Computed values

When Ga6PAs5 (space group P3m1) is calculated with MACE-MPA-0 (machine-learned potential), the atomic volume is 23.2 Å³ per atom.
We ran rev-vdW-DF2 on ordered WS1.5Se0.5 (space group P3m1, trigonal) and found that its atomic volume is 18.6 Å³ per atom.
When Pb3SnS4 (space group P4/mmm, tetragonal) (+2.4% (110) biaxial strain) is calculated with optB88-vdW, the atomic volume is 27.6 Å³ per atom.
When ordered W0.5Mo0.5N (space group P-3m1, trigonal) (+1.2% (0001) biaxial strain) is calculated with SevenNet-l3i5 (machine-learned potential), the atomic volume is 10.4 Å³ per atom.
We ran GGA-PBEsol on CoCuSi2 (space group Pmc21) (+2% biaxial strain in the (001) plane) and found that its atomic volume is 12.4 Å³ per atom.
When GeCo (space group Pm-3m, cubic) is calculated with PW91, the atomic volume is 12.6 Å³ per atom.
When AuCd-type MoIr is calculated with GGA-PBEsol, the atomic volume is 14.5 Å³ per atom. When it is measured, the volume is 14.64 Å³/atom (diffraction).
When TiGeSi (space group C2/c, monoclinic) (uniaxially strained by +0.5% along [100]) is calculated with GGA-PBE, the atomic volume is 15.2 Å³ per atom.